Simulation summary

Compound & Space group & Case & lab value & Functional & Remark & Result \\
\hline
RbPd2F5 & Imma & neutral F vacancy (site 2 of 2), 32-atom cell & - & hybrid DFT (HSE06) & - & density of states within about 0.4 eV of the Fermi energy 0.146 states/eV per atom \\
(101)-oriented Fe$_{2}$Al surface & #139 & slab thickness = 13.6 Å & - & DFT-PBEsol & - & total magnetic moment per atom 1.28 μB/atom \\
(010)-oriented TiTaW$_{2}$ surface & #44 & slab thickness = 9.0 Å & - & r²SCAN+rVV10 & doubtful: it includes the strain energy of another functional's geometry & surface formation energy 3.08 J m-2 \\
TaRu$_{2}$RhAl$_{2}$ & #99 & neutral Ru vacancy (site 3 of 4), 48-atom supercell, referenced to the pure elements & - & r²SCAN+SOC & doubtful: it includes the strain energy of another functional's geometry & E$_{form}$ 1.70 eV \\
CaCuAs & I41md & (110) surface, 4.3 Å film & - & r²SCAN+D3(BJ)-ATM+SOC & - & E$_{vac}$ − E$_{VBM}$ 3.93 eV \\
In$_{6}$GaN$_{7}$ & #148 & neutral In vacancy, 28-atom supercell, referenced to the pure elements & - & DFT (r2SCAN) & - & E$_{form}$ 4.20 eV \\
Ru$_{3}$CuNiAl$_{5}$ & #6 & - & - & PET-OMat-S (machine-learned potential) & - & ΔH$_{f}$ -0.64 eV per atom \\
Ba$_{6}$Au$_{2}$Al & #69 & - & - & r²SCAN+SOC & - & density of states within about 0.2 eV of the Fermi energy 0.926 states/eV per atom \\
Mg$_{4}$La$_{6}$BC & #12 & - & - & DFT (r2SCAN) & doubtful: the average over energy may be far from the value at the Fermi level itself, and can even change the other way & density of states within about 0.4 eV of the Fermi energy 0.939 states/eV per atom \\
Cd$_{4}$ZnS$_{3}$Se$_{2}$ & #8 & neutral Se vacancy (next to 4 Cd), 30-atom supercell, referenced to the pure elements & - & r²SCAN+SOC & doubtful: it includes the strain energy of another functional's geometry & E$_{form}$ 2.83 eV \\
B2 PdCu & #221 & Pt dopant on a Pd site, on 1 of 16 sublattice sites & - & hybrid DFT (HSE06) & - & density of states within about 0.4 eV of the Fermi energy 0.403 states/eV per atom \\
Au4Cu3In & C2/m & neutral Cu vacancy (next to 8 Au and 4 Cu), 32-atom cell, from the pure elements & - & hybrid DFT (HSE06) & doubtful: it includes the strain energy of another functional's geometry & E$_{form}$ 0.63 eV \\
wurtzite ZnS & P63mc & Te substituting for S, 12.5% Te & undoped ZnS (2H, P63mc): band gap 3.91 eV (2 K, gap at Gamma) & DD-r²SCANH & - & computed widest band gap in the vicinity of the Fermi level 3.212 eV; computed energy gap between occupied and unoccupied states 3.212 eV \\
Ta$_{6}$GeSe$_{11}$ & #143 & far configuration & - & SG4 & doubtful: it includes the strain energy of another functional's geometry & defect–defect interaction energy (negative if attractive) -0.454 eV \\
(010)-oriented CsCuAs surface & #12 & slab thickness = 4.1 Å & - & N12 & - & electron affinity χ 2.47 eV \\
Ti2Ni & Fd-3m & - & formation enthalpy -75.8 kJ/mol (give or take 0.018, by solution calorimetry) & rev-vdW-DF2 & doubtful: it includes the strain energy of another functional's geometry & ΔH$_{f}$ -0.29 eV per atom \\
(10-10)-oriented ScTi$_{2}$Zn$_{6}$ surface & #191 & slab thickness = 12.7 Å & - & OFR2 & doubtful: it includes the strain energy of another functional's geometry & surface formation energy 1.72 J m-2 \\
(11-20)-oriented RhCo$_{2}$Ni surface & #156 & slab thickness = 6.4 Å & - & DFT-PBEsol & - & density of states within about 0.2 eV of the Fermi energy 1.422 states/eV per atom; spin polarization near E$_{F}$ -46.67 %; highest spin magnetic moment among all atomic sites 1.977 μB \\
C54 TiGe2 & Fddd & (001) surface, 4.4 Å film & - & DFT-PBEsol & - & surface formation energy 1.58 J m-2 \\
Cu5Si & P-62m & neutral Cu vacancy (next to 9 Cu and 3 Si), 36-atom cell & - & r²SCAN+D4 & - & density of states within about 0.4 eV of the Fermi energy 0.313 states/eV per atom \\
Sc$_{4}$In$_{4}$Te$_{7}$Se & #160 & - & - & DFT (r2SCAN) & - & cell volume per atom 30.6 Å^3/atom \\
ordered Ta$_{0.1875}$Nb$_{0.8125}$ & #38 & W dopant on a Ta site (next to 6 Nb and 2 Ta), on 1 of 6 sublattice sites & - & hybrid DFT (HSE06) & - & density of states within about 0.4 eV of the Fermi energy 1.089 states/eV per atom \\
PdNiAu$_{2}$Sn$_{4}$ & #10 & - & - & DFT (r2SCAN) & - & density of states within about 0.4 eV of the Fermi energy 0.388 states/eV per atom \\
Ti4CO & I41md & (110) surface, 4.9 Å film & - & DFT (r2SCAN) & - & density of states within about 0.2 eV of the Fermi energy 1.127 states/eV per atom \\